In experiments on HgS (F-43m), the optical gap is 0.54 eV (film, absorption edge from transmission and reflection). With HSE06, we obtain for metacinnabar (HgS) a computed bandgap of 0.43 eV. Calculations on Ga2BP3 (P3m1) (at 1.5 gigapascals) with PBE yield a computed lowest direct band-gap energy E_dir of 0.840 eV. In experiments on Na2WO4 (Fd-3m), the formation enthalpy is -1545 kJ/mol, or -2.287 eV/atom (reaction calorimetry). Calculations on Na2WO4 (Fd-3m) with PBEsol (remark: doubtful: it includes the strain energy of another functional's geometry) yield a heat of formation of -2.17 eV/atom. With LDA, we obtain for MoNb3O8 (Cm) (at 6 gigapascals) a computed bandgap of 0.00 eV. Calculations on ordered Sn0.5Si0.5C (P-3m1) with r2SCAN (remark: doubtful: it includes the strain energy of another functional's geometry) yield a heat of formation of 0.81 eV/atom. When SnTe (Fm-3m) is measured, the volume is 31.45 Å³/atom (diffraction). Calculations on rock-salt SnTe (Fm-3m) with PBEsol yield a volume per atom of 31.0 Å³/atom. With PBE, we obtain for In4NP2Sb (P-4m2) (+4.5% shear strain between [001] and [100]) (remark: doubtful) a DOS within ~0.2 eV of EF of 0.108 states/eV per atom. Calculations on AuAg3In2 (P-6m2) (+1.2% biaxial strain parallel to (0001)) with PBEsol yield a DOS within ~0.2 eV of EF of 0.223 states/eV per atom, a strain energy of 3.436 meV per atom and a half-trace of the in-plane stress tensor (compression negative) of 2.619 GPa.